## CoFeMnSi in F-43m
PBE results
electronic density of states near the Fermi level (within about 0.4 eV): 0.618 states/eV per atom
electron spin polarization in an energy window around E_F: 84.23 %
highest spin moment of any atom: 2.635 μB
expt.: ordered moment 2.22 μB (polycrystal, for Mn, 295 K, XMCD sum rules)

## InNaTe₂ in I4/mcm
GW (G0W0@PBE) results
theoretical band gap: 1.19 eV

## RuLi₂Sb₂ in Cmcm
PBEsol results
formation energy per atom: -0.18 eV atom⁻¹

## CdLi₃Na₃Br₈ in C2/m
PBEsol results
unit-cell edge length a: 11.39 angstrom
lattice parameter b: 11.40 angstrom
unit-cell edge length c: 7.973 angstrom